Calculations on Ag8Al (#139) (+3% biaxial strain in the (110) plane) with r2SCAN (remark: without LO-TO splitting) yield a highest optical phonon frequency at Γ of 197 cm-1.
Calculations on TeO2 (#43) (+1% biaxial strain in the (001) plane) with r2SCAN (remark: without LO-TO splitting) yield a highest optical phonon frequency at Γ of 757 cm-1. Experiment gives unstrained TeO2 (alpha-TeO2 tetragonal, P41212) a highest zone-centre phonon of 784 cm⁻¹ (single crystal, polarized Raman).